Formula; Space group; Case; expt.; Functional; Remark; Result
Pd-Ni-Ga compound PdNi2Ga; P4/mmm; (110) biaxial strain, ε = +0.8%; -; r2SCAN; -; "lattice constant a 3.653 Å; lattice constant c 3.740 Å; density 9.768 g/cm³; mean distance to the nearest neighbour 2.565 Å; shortest distance from Ga to its first shell of neighbours 2.565 Å; longest distance from Ga to its first shell of neighbours 2.614 Å"
Y-Pt-Cu compound Y2Pt2Cu; Immm; -; -; r2SCAN; -; "lattice constant a 4.258 Å; lattice constant b 5.708 Å; lattice constant c 8.259 Å; density 10.45 g/cm³; mean distance to the nearest neighbour 2.714 Å"
CuInSiSe4; I-4; -; -; r2SCAN; -; "lattice constant a 5.834 Å; lattice constant c 10.36 Å; density 4.917 g/cm³; mean distance to the nearest neighbour 2.356 Å"
Na3Sr3P2Sb; P-62m; -; -; r2SCAN; -; "lattice constant a 7.833 Å; lattice constant c 4.626 Å; density 3.482 g/cm³; mean distance to the nearest neighbour 3.082 Å"
Pb5SSe2Te2; I4mm; -; -; HSE06; -; "lattice constant a 4.443 Å; lattice constant c 31.87 Å; density 7.817 g/cm³; mean distance to the nearest neighbour 2.966 Å"
Sc2AlN3; I4/mmm; at 1.5 GPa; -; HSE06; -; "lattice constant a 3.104 Å; lattice constant c 12.96 Å; density 4.227 g/cm³; mean distance to the nearest neighbour 2.082 Å; shortest distance from N to its first shell of neighbours 2.060 Å; longest distance from N to its first shell of neighbours 2.317 Å"
AuNO2F6; P2/m; -; -; r²SCAN+D3(BJ); doubtful; "lattice constant a 4.796 Å; lattice constant c 4.881 Å; mean distance to the nearest neighbour 1.670 Å"
CsCl-type LiPd; Pm-3m; (111) biaxial strain, ε = +1%; unstrained LiPd (Pm-3m): a = 2.986 Å (diffraction); r2SCAN; -; "lattice constant a 2.973 Å; density 7.165 g/cm³; mean distance to the nearest neighbour 2.545 Å; shortest distance from Pd to its first shell of neighbours 2.545 Å; longest distance from Pd to its first shell of neighbours 2.584 Å; strain normal to the (111) plane -0.699 %"
iron cobalt nickel boride FeCo2NiB2; Fmm2; -; -; r2SCAN; -; "lattice constant a 4.197 Å; lattice constant b 7.131 Å; lattice constant c 7.029 Å; density 8.021 g/cm³; mean distance to the nearest neighbour 2.124 Å; mean distance from Ni to its 15 nearest neighbours 2.467 Å"
Zr3STe5; P3m1; -; -; rVV10; -; "lattice constant a 3.958 Å; lattice constant c 19.89 Å; density 5.808 g/cm³; mean distance to the nearest neighbour 2.860 Å"
SiGeO4; Cc; (001) biaxial strain, ε = +0.8%; -; r2SCAN; -; "lattice constant a 5.032 Å; lattice constant b 8.937 Å; lattice constant c 8.398 Å; density 2.897 g/cm³; shortest distance from Si to its first shell of neighbours 1.618 Å; longest distance from Si to its first shell of neighbours 1.623 Å"
MgCdHg2Te4; Cm; -; -; r2SCAN; -; "lattice constant a 15.30 Å; lattice constant b 4.638 Å; lattice constant c 8.016 Å; density 6.218 g/cm³; mean distance to the nearest neighbour 2.821 Å; β of the conventional cell 100.1 °"